Simulation summary

crystal & space group & case & theory & remark & result & measured \\
\hline
NbCoCu4 & F-43m & +1.5% biaxial strain in the (001) plane & HSE06 & - & strain energy 5.246 meV per atom; mean in-plane stress (negative in compression) 4.410 GPa & - \\
Ti2NbSnS8 & P2/m & - & BEEF-vdW & - & computed energy band gap 0.0 eV & - \\
CaMg3La2Ni4 & C222 & - & MACE-MPA-0 (machine-learned potential) & - & formation enthalpy -0.2 eV atom⁻¹ & - \\
rhombohedral Au$_4$B & R$\bar{3}$m, No. 166 & -1.6% (0001) biaxial strain & LDA & - & electronic density of states near the Fermi level (within about 0.2 eV) 0.348 states/eV per atom & - \\
Li2RaTiSe4 & I-42m & - & PET-MAD-S 1.6 (machine-learned potential) & - & lowest optical phonon frequency at Γ (imaginary shown as negative) 56.99 cm^-1 & - \\
tetragonal La$_2$AsN & P4/mmm, No. 123 & uniaxially strained by -1.2% along [110] & r2SCAN & - & lattice parameter a 4.092 Å; unit cell dimension c 5.851 Å; mass per unit volume 6.216 g/cm³; ⟨d$_{NN}$⟩ 2.873 Å; min. La–1NN distance 2.873 Å; distance from lanthanum to the furthest atom in its first coordination sphere 2.925 Å & - \\
tetragonal Sr$_2$CuNiO$_3$Se & P4/nmm, No. 129 & - & HSE06 & - & maximum site-projected spin moment 1.258 μB & - \\
Sc3Cd2In & P4/mmm & - & HSE03 & - & computed energy band gap 0.0 eV & - \\
orthorhombic HfO$_2$ (hafnium(IV) oxide) & Pmn2$_1$, No. 31 & shear strain of +2.25% between the [100] and [010] directions & MVS & - & average electron effective mass 1.09 m₀ & - \\
cubic ordered Mg$_{0.25}$Zn$_{0.75}$Se & P$\bar{4}$3m, No. 215 & - & HSE06 & - & K$_0$ 58 GPa & - \\
Hf2CrN & P63/mmc & - & HSE06 & not the ground state & computed energy band gap 0.0 eV & - \\
tetragonal ZnLa$_5$S$_8$ & I$\bar{4}$, No. 82 & - & r2SCAN & - & formation enthalpy -2.2 eV atom⁻¹ & - \\
triclinic Co$_4$FePtNi$_{12}$ & P$\bar{1}$, No. 2 & uniaxially strained by +1% along [100] & HSE06 & - & computed energy band gap 0.0 eV & - \\
monoclinic Cu$_2$InAlO$_4$ & P2/m, No. 10 & +1% (100) biaxial strain & PBEsol & - & volume 12 Å³ per atom & - \\
monoclinic indium orthotantalate & - & -2% (010) biaxial strain & r2SCAN & - & lattice parameter a 4.752 Å; b-axis lattice constant 5.937 Å; unit cell dimension c 5.075 Å; mass per unit volume 8.346 g/cm³; ⟨d$_{NN}$⟩ 1.957 Å; min. In–1NN distance 2.119 Å & InTaO4 (wolframite, P2/c): a = 4.826, b = 5.775, c = 5.155 Å (powder XRD, on the paper's own axes) \\
trigonal Pd$_3$SeS$_3$Te$_2$ & P3m1, No. 156 & - & HSE06+D3(BJ) & - & electronic density of states near the Fermi level (within about 0.2 eV) 0.325 states/eV per atom & - \\